DFT results

## BiGa26N27(311) surface (Fm-3m)
r2SCAN results
remark: may be polar
surface energy σ: 1.33 J/m^2

## CaCO3 (P321)
r2SCAN+U, scaled to measurement results
Mn²⁺ luminescence energy from r2SCAN+U: 1.96 eV

## Al2BiSb (I-42d)
HSE06+D3 results
formation energy per atom: -0.05 eV/atom

## Nd2CdSb4(113) surface (P-4m2)
r2SCAN+rVV10 results
work function Φ: 4.34 eV

## ThTaN3(101) surface (Pnma)
r2SCAN results
surface energy σ: 1.74 J/m^2

## SrAlSiN3 (P21)
HSE06 (on a learned potential's structures, which DFT didn't relax again where its forces were small, with any size correction from that potential's own relaxations, and in HSE06's lattice) results
HSE06 migration barrier of interstitial Cu along the lowest-energy path: 1.47 eV

## AgCuZnSnTe4 (I-4)
HSE06 results
formation energy per atom: -0.34 eV/atom

## Li8Pb3 (R-3m)
r2SCAN results
volume per atom: 18.9 Å³/atom
lab value: volume = 19.03 Å³/atom (diffraction)

## Ta3Co5 (R-3m)
r2SCAN results
B0: 223 GPa

## Al17O21N3 (P1), As on O's site
the study of a defect (r2SCAN, along one configuration coordinate) results
FWHM of the defect emission band at 300 K: 0.72 eV
total Huang-Rhys (HR) factor of the defect centre: 17.0

## In8Ga16Al7SbO48 (C2), no spin
r2SCANh results
formation energy per atom: -2.23 eV/atom

## BaGa2I6 (P42/m)
r2SCAN+U ΔSCF, scaled to measurement results
estimated energy of the first Ce³⁺ 4f–5d absorption band: 3.14 eV

## Cu2HgSnTe3Se (Cm)
r2SCAN results
volume per atom: 28.8 Å³/atom

## Ta2SiC (P63/mmc)
r2SCAN results
volume per atom: 13.7 Å³/atom

## Fe5Si2B(001) surface (I4/mcm)
r2SCAN results
ΔE_COOH* (r2SCAN): -1.54 eV
ΔE_HCOO* (r2SCAN): -2.34 eV
adsorption energy of COOH relative to that of HCOO at the r²SCAN level: 0.8 eV

## SrPt3Cu2 (P6/mmm), face: (0 0 1)
PBEsol results
A({001})/A_total from the Wulff construction: 5 %

## BiCu3S4 (I-42m)
r2SCAN results
net spin moment: 0.00 Bohr magnetons per atom

## HfZr2N4 (Cmcm), (001) surface
HSE06, as a correction to r2SCAN+rVV10 results
HSE06 ionization potential: 5.69 eV
HSE06 electron affinity of the most stable surface: 5.01 eV

## PbIn16Ge7Te32 (I-4)
HSEsol results
calculated electronic band gap: 0.97 eV

## half-Heusler ScPtSb
r2SCAN results
hydrogenic donor binding energy: 51.5 meV
effective Bohr radius of a hydrogenic donor: 7.3 Å
ε_static (point-charge screening): 18.7

## TaFeP(210) surface (Pnma), no spin
r2SCAN results
surface energy σ: 2.41 J/m^2

## Sc2TiN3 (C2/m)
r2SCAN results
ρ: 4.69 g/cm3
decomposition energy (negative if stable): 4 meV/atom
cohesive energy per atom: 6.62 eV/atom
DOS at EF: 0.24 per eV per atom

## LuScO3(111) surface (Ibca)
band alignment in G0W0 (on r2SCAN's bands) results
E_vac − E_VBM (G0W0, lowest-energy surface): 7.61 eV
G0W0 electron affinity: 1.30 eV

## CuAl3P2Se2(001) surface (P-4m2)
HSE06, as a correction to r2SCAN+rVV10 results
HSE06 ionization potential: 5.41 eV
depth of the HSE06 conduction band minimum below the vacuum level: 3.52 eV